Computed values

Ru3RhAl4 in P4/mmm, substitutional Zn on the Al site (Zn_Al) (next to 4 Rh and 4 Ru), 1 in 16; HSE; DOS near E_F (about ±0.4 eV): 0.475 states/eV per atom
BaNiGe2 in R-3m, (10-10) slab, 11.7 Å film; r²SCAN; surface formation energy: 0.87 J/m2
Zr2TiSi2 in P4/mbm, (100) slab, 3.4 Å film; GGA-PBEsol; surface formation energy: 2.58 J/m2
Fe3Ga2 in R-3m, substitutional Sn on the Ga site (Sn_Ga), 1 in 14; r²SCAN; DOS near E_F (about ±0.4 eV): 0.483 states/eV per atom; spin polarization P close to the Fermi level: -41.85 %; net μ_spin per cell: 52.35 μB; maximum site-projected spin moment: 2.752 μB
LaYNi4Ga2 in P-6m2, neutral La-on-Ni antisite defect (La_Ni) (next to 3 Ga, 1 La, 3 Ni and 3 Y), 32-atom cell; GGA-PBEsol; DOS near E_F (about ±0.4 eV): 0.674 states/eV per atom
CaSiN2 in I-42d; MS1; effective mass of electrons: 1.27 m0
ordered In0.25Al0.75P in Pm, neutral In-on-P antisite defect (In_P) (site 1 of 4), 32-atom cell; HSE (remark: doubtful); calculated largest energy gap near the Fermi level: 0.597 eV
Ni8Au in I4/mmm; GGA-PBEsol; DOS near E_F (about ±0.4 eV): 1.500 states/eV per atom; spin polarization P close to the Fermi level: -64.97 %; G_H: 90.42 GPa; Hill-averaged Young's modulus: 238.7 GPa; elastic constant C11: 358.1 GPa; elastic constant C12: 119.9 GPa
CrB-type NbB; r²SCAN; cell parameter a: 3.298 Å; lattice constant b: 8.748 Å; lattice constant c: 3.166 Å [expt.: a = 3.297, b = 8.722, c = 3.165 Å (on the paper's own axes)]
AuRhO2 in P63/mmc; GGA-PBEsol; calculated E_g (direct): 0.998 eV
InAl2BP4 in R3m, neutral P-on-Al antisite defect (P_Al) (site 1 of 2), 32-atom cell; r²SCAN; calculated energy separation between the highest filled and lowest empty states: 0.000 eV
Zn2AlNO2 in Cmc21, (100) slab, 14.2 Å film; TM; conduction band minimum below the vacuum level: 3.73 eV